Computed values

1. Hf3AlC (Cmcm): DFT-HSE06 theoretical band-gap energy 0.0 eV
2. Cu2CdSnS2Se2 (P1), P1 order with 50% unlike pairs: PET-MAD-S 1.6 (machine-learned potential) enthalpy of formation -0.5 eV per atom
3. VCo4Ga3 (Cmmm, #65), Cmmm order with 33% unlike pairs: PET-OMat-S (machine-learned potential) V/N 12 A^3/atom
4. Fe2CoNi (P-6m2, #187): MACE-MPA-0 (machine-learned potential) C44 27.96 GPa, polycrystalline Poisson's ratio ν (Hill average) 0.399, speed of sound (longitudinal, polycrystalline) 4.758 km/s, transverse sound velocity vt of the polycrystalline aggregate 1.949 km/s, Debye temperature derived from elastic moduli 289.7 K
5. Al3B2Sb5 (I-4m2, #119): PET-OMat-S (machine-learned potential) enthalpy of formation 0.2 eV per atom
6. PbGa2Te4 (Cccm, #66): DFT-r2SCAN enthalpy of formation -0.4 eV per atom
7. NiVO4 (C2/m, #12): DFT-PBEsol density of states within about 0.4 eV of the Fermi energy 0.369 states/eV per atom, spin polarization P close to the Fermi level 26.85 %, largest local magnetic moment (spin contribution) 0.376 μB
8. HfC12 (Fm-3m, #225): DFT-HSE06 density of states within about 0.4 eV of the Fermi energy 0.272 states/eV per atom
9. Pt3Ni2CuAl6 (Cmmm, #65), -1.5% biaxial strain in the (001) plane: PET-OMat-S (machine-learned potential) E(ε) − E(0) 1.147 meV/atom, ⟨σ∥⟩ (tension positive) -0.907 GPa
10. MgNi4Sb2 (R-3m): DFT-HSE06 (remark: doubtful: it relaxed to a cell whose proportions differ from the given one's by over 8%) enthalpy of formation -0.2 eV per atom
11. CaBi2Ta2O9 (I4/mmm, #139): DFT-r2SCAN V/N 13 A^3/atom [measured: CaBi2Ta2O9 (Cmc21): volume = 13.21 Å³/atom (diffraction)]
12. Cs5KP2 (P-6m2, #187): SevenNet-0 (machine-learned potential) (remark: without LO-TO splitting) highest optical phonon frequency at Γ 124 cm-1
13. BaLa2CuS5 (I4/mcm, #140): PET-OMat-S (machine-learned potential) V/N 24 A^3/atom
14. RuNi2Al3 (P4/mmm, #123): MVS theoretical band-gap energy 0.0 eV
15. HgSbAs (C2/m, #12): rev-vdW-DF2 V/N 27 A^3/atom
16. Ta2VFe3 (R-3m, #166): DFT (LDA) (remark: doubtful) lowest optical-branch frequency at the BZ center (negative for an imaginary mode) 113.3 cm-1
17. W2Au10Zn3Pd (Amm2, #38): DFT-r2SCAN cell length a 5.930 Å, cell parameter along the b axis 7.645 Å, c-axis lattice parameter 11.64 Å, theoretical density 16.61 g cm⁻³, ⟨dNN⟩ 2.773 Å, min. Au–1NN distance 2.764 Å
18. Mn4FeRu3Ni4Al4 (P-43m): MACE-MPA-0 (machine-learned potential) speed of sound (longitudinal, polycrystalline) 6.063 km/s, transverse sound velocity vt of the polycrystalline aggregate 3.129 km/s, Debye temperature derived from elastic moduli 447.0 K
19. AgZnTe2 (I-42d, #122), +1.5% uniaxial strain along [110]: DFT-HSE06 theoretical band-gap energy 0.0 eV
20. Y2Ni2CGe2 (C2/m, #12), at 8 GPa: DFT-r2SCAN density of states within about 0.2 eV of the Fermi energy 0.615 states/eV per atom
21. Cu2NI (P-6m2): DFT-PBEsol density of states within about 0.4 eV of the Fermi energy 0.407 states/eV per atom
22. RbMnP (P4/nmm): rev-vdW-DF2+SOC net magnetic moment μ 0.0 μ_B/atom
23. Cs2GeClBr3 (Immm, #71): vdW-DF-C09 (remark: doubtful: it includes the strain energy of another functional's geometry) enthalpy of formation -1.8 eV per atom
24. Cs2PtBr6 (Fm-3m, #225), on the lattice of Cs2NpBr6: DFT-PBEsol polycrystalline Poisson's ratio ν (Hill average) 0.194, speed of sound (longitudinal, polycrystalline) 1.488 km/s, transverse sound velocity vt of the polycrystalline aggregate 0.917 km/s, Debye temperature derived from elastic moduli 90.55 K